Q: What does LDA give for B3 Fe2 Ni1 (#155) (remark: doubtful: it includes the strain energy of another functional's geometry)?
A: The E_f is -0.18 eV atom⁻¹.

Task: estimate the r2SCAN result for Sc3Te2S2 (C2/m).
Answer: E_f -1.81 eV atom⁻¹

Task: estimate the HSE06+D3(BJ) result for C13H17Br2N5O2Pt (#2) (remark: doubtful: the cell isn't fully relaxed).
Answer: effective mass of electrons 4.11 m_e

Q: What does rev-vdW-DF2 give for Ge1 Se3 (#11) (+0.8% equibiaxial strain in (001))?
A: The mean atomic volume is 25.0 Å^3/atom.

Q: What does SevenNet-0 (machine-learned potential) give for Cs2 F1 Ga1 H4 (#123) (remark: without LO-TO splitting)?
A: The highest Γ-point phonon frequency is 1536 cm^-1.

Task: estimate the r2SCAN result for W1 Zn2 Zr5 (#139).
Answer: unit-cell edge length a 4.879 Å, lattice parameter c 13.12 Å, crystal density 8.194 g cm⁻³, ⟨dNN⟩ 2.931 Å, shortest Zn–neighbor distance in the first coordination shell 2.924 Å and first-shell Zn bond distance (max.) 3.450 Å

Task: estimate the r2SCAN+rVV10 result for C4H4N6S2 (#15).
Answer: mean atomic volume 11.2 Å^3/atom
Measurements on it find a volume of 11.82 Å³/atom (293 K, diffraction).

Q: What does PET-OMat-S (machine-learned potential) give for Mg1 Pb3 Sr2 (#8)?
A: The mean atomic volume is 33.4 Å^3/atom.